{"formula": "GdCo4C", "sg": "P6/mmm", "xc": "PBE+U", "largest spin moment on one atom [μB]": 7.000}
{"formula": "CePd2Ge2", "sg": "I4/mmm", "case": "at 8 GPa", "xc": "DFT-LDA", "volume [Å³ per atom]": 16.9}
{"formula": "Ga3AlN4", "sg": "Cm", "case": "uniaxially strained by -2.4% along [001]", "xc": "HSE06@PBE", "theoretical smallest direct gap [eV]": 3.712, "measured": "Ga3AlN4 (alloy, P63mc): band gap 3.95 eV (film, 106 nm, 300 K, spectroscopic ellipsometry)"}
{"formula": "Ba2ZrPbO6", "sg": "P4/mmm", "case": "-0.5% biaxial strain in the (110) plane", "xc": "vdW-DF-C09", "energy relative to the unstrained cell [meV/atom]": 0.743, "mean in-plane stress, positive in tension [GPa]": -1.586}
{"formula": "magnesium thioaluminate", "sg": "Fd-3m", "xc": "HSE06@PBE", "theoretical band gap [eV]": 3.47, "measured": "MgAl2S4 (Pnma): band gap 4.33 eV (single crystal, 13 K, optical absorption)"}
{"formula": "Al3AsSb2", "sg": "Imm2", "xc": "revPBE+D3(BJ)", "remark": "without LO-TO splitting", "top optical phonon [cm⁻¹]": 358}
{"formula": "PbSnC2", "sg": "P-4m2", "xc": "DFT (PBEsol)", "remark": "without LO-TO splitting", "top optical phonon [cm⁻¹]": 592}
{"formula": "LaY4P5", "sg": "R-3m", "xc": "SevenNet-0 (machine-learned potential)", "lowest optical phonon at the zone centre (negative if imaginary) [cm⁻¹]": 60.83}
{"formula": "δ-tungsten mononitride", "sg": "P-6m2", "case": "(11-20) in-plane biaxial strain of -1.5%", "xc": "DFT (PBEsol)", "density of states within about 0.2 eV of the Fermi level [states/eV per atom]": 0.477, "mean Fermi velocity [10⁵ m/s]": 7.383, "energy relative to the unstrained cell [meV/atom]": 12.00, "mean in-plane stress, positive in tension [GPa]": -12.90}
{"formula": "tetradymite-type Bi2Se2Te", "xc": "rVV10", "theoretical band gap [eV]": 0.45, "measured": "Bi2Se2Te (alloy, R-3m): band gap 0.25 eV (ARPES at 10-80 K)"}
{"formula": "BaPbTi2O6", "sg": "P4mm", "case": "constrained to the SrPbTi2O6 lattice", "xc": "DFT (PBEsol)", "remark": "without LO-TO splitting", "top optical phonon [cm⁻¹]": 774}
{"formula": "TiSiGe", "sg": "C2/m", "xc": "DFT (PBEsol)", "volume [Å³ per atom]": 14.8}
{"formula": "Na2GeO3", "sg": "Cmc21", "xc": "r2SCAN+D3(BJ)", "mean electron mass [electron masses]": 0.43}
{"formula": "Bi2STe2", "case": "sheet", "xc": "DFT (PBE)", "lattice constant a [Å]": 4.307, "mean distance to the nearest neighbour [Å]": 2.994, "height between the outermost atoms [Å]": 7.302}
{"formula": "Zn10SSe8Te", "sg": "Cm", "case": "(001) in-plane biaxial strain of -3%", "xc": "TPSS", "mean electron mass [electron masses]": 0.12}
{"formula": "bismuth ferrite", "sg": "P4mm", "xc": "PBE+U", "remark": "not the ground state", "net moment [μB per atom]": 1.00, "measured": "BiFeO3 (perovskite): saturation moment per atom 0.01 μB (in a saturating field, 5 K, weak ferromagnetism of canted antiferromagnet, epitaxial film, SQUID magnetometry)"}
{"formula": "Ba3Ti2PbO9", "sg": "Cmmm", "xc": "WC", "theoretical smallest direct gap [eV]": 1.548}
{"formula": "NbWSTe3", "sg": "P3m1", "xc": "PET-OMat-S (machine-learned potential)", "remark": "doubtful: it includes the strain energy of another functional's geometry", "energy of formation [eV per atom]": -0.36}
{"formula": "lead zirconate", "sg": "Amm2", "case": "uniaxially strained by -2% along [010]", "xc": "DFT (PBE)", "volume [Å³ per atom]": 14.9, "measured": "unstrained PbZrO3 (Amm2): volume 14.36 Å³/atom (diffraction)"}
{"formula": "Zn4TeSe3", "sg": "P-43m", "case": "under 8 GPa", "xc": "DFT (PBE)", "remark": "without LO-TO splitting", "top optical phonon [cm⁻¹]": 239}
{"formula": "La2RuAlO6", "sg": "I4/m", "xc": "r2SCAN meta-GGA", "net moment [μB per atom]": 0.10}
{"formula": "Pb4Se3Te", "sg": "R-3m", "xc": "DFT (PBE)", "remark": "doubtful: it includes the strain energy of another functional's geometry", "energy of formation [eV per atom]": -0.51}
{"formula": "Ga4N3As", "sg": "P3m1", "xc": "r2SCAN meta-GGA", "energy of formation [eV per atom]": -0.34}
{"formula": "Ba2Si3Ge", "sg": "Imm2", "xc": "DFT (PBEsol)", "longest distance from Si to its first shell of neighbours [Å]": 2.555}